DFT results

With TASK, we obtain for C6H14F2N2O10Sn2 [P-1] (external pressure of 2 GPa) (remark: doubtful) a hole effective mass (harmonic mean over directions) of 2.323 m₀.

Calculations on bronze-phase TiO2 (+1% uniaxial deformation along [100]) with r²SCAN (remark: doubtful) yield a hole effective mass (harmonic mean over directions) of 3.902 m₀. Measurements on unstrained TiO2 (anatase, I41/amd) find a hole mass of 0.8 m_e (298 K).

With LDA, we obtain for MgHg2Zn2S5 [C2221] a hole effective mass (harmonic mean over directions) of 0.321 m₀.

Calculations on wurtzite CdTe with PBEsol yield a hole effective mass (harmonic mean over directions) of 0.167 m₀, a G_VRH of 13.80 GPa, an isotropic Young's modulus in the Voigt–Reuss–Hill (VRH) scheme of 37.31 GPa, a C11 of 61.14 GPa and a C12 of 35.10 GPa. Measurements on CdTe (F-43m) find a hole mass of 0.72 mₑ (of the heavy hole) and a shear modulus of 13.9 GPa (polycrystal). Measurements on CdTe (cubic, F-43m) find a Young's modulus of 36.52 GPa.

Calculations on ScSeCl7 [P1] with r2SCAN+D3(BJ) (remark: doubtful) yield a hole effective mass (harmonic mean over directions) of 6.885 m₀.

Calculations on RhTeCl [C2/m] with LDA yield a hole effective mass (harmonic mean over directions) of 1.137 m₀.

Calculations on Mg4Ge3Se5Te2 [R3m] (-3% biaxial strain in the (0001) plane, other dimensions held) with r²SCAN yield a hole effective mass (harmonic mean over directions) of 0.689 m₀, a strain energy of 20.36 meV per atom and a direction-averaged in-plane stress σ_ip (positive for tension) of -5.001 GPa.

Calculations on Ca4BiTe2Br [Cccm] with r²SCAN yield a hole effective mass (harmonic mean over directions) of 0.326 m₀ and an energy per atom referenced to the I4/mmm atomic arrangement of 17.92 meV per atom.

Calculations on anti-K2NiF4-type Ca4Bi2O (uniaxial strain ∥ [100]: +1.5%, transverse dimensions constant) with WC yield a hole effective mass (harmonic mean over directions) of 0.170 m₀, a strain energy of 1.827 meV per atom and an axial stress under uniaxial loading (tensile positive) of 1.473 GPa.

With rVV10, we obtain for C11H13ClN2O [P-1] (+0.5% uniaxial deformation along [100]) (remark: doubtful) a hole effective mass (harmonic mean over directions) of 3.852 m₀.

Calculations on C3H7NO2 [P-1] (external pressure of 2 GPa) with LDA (remark: doubtful) yield a hole effective mass (harmonic mean over directions) of 3.216 m₀.

With HSE06+D3, we obtain for CTe2 [P42/mnm] (remark: doubtful: two programs disagree under rVV10) a hole effective mass (harmonic mean over directions) of 0.948 m₀.

Calculations on SeBr3 [Cm] (in the unit cell of TeBr3) with HSE06+D3 (remark: doubtful) yield a hole effective mass (harmonic mean over directions) of 3.514 m₀.

Calculations on P2S2Se [R-3m] with HLE17 yield a hole effective mass (harmonic mean over directions) of 0.525 m₀.

Calculations on BaGe3O4 [P-62c] with WC yield a hole effective mass (harmonic mean over directions) of 0.771 m₀.

Calculations on B8 MgTe (under biaxial strain of +3% in the (0001) plane) with PBEsol yield a hole effective mass (harmonic mean over directions) of 0.248 m₀, a strain energy of 13.89 meV per atom and a direction-averaged in-plane stress σ_ip (positive for tension) of 2.773 GPa.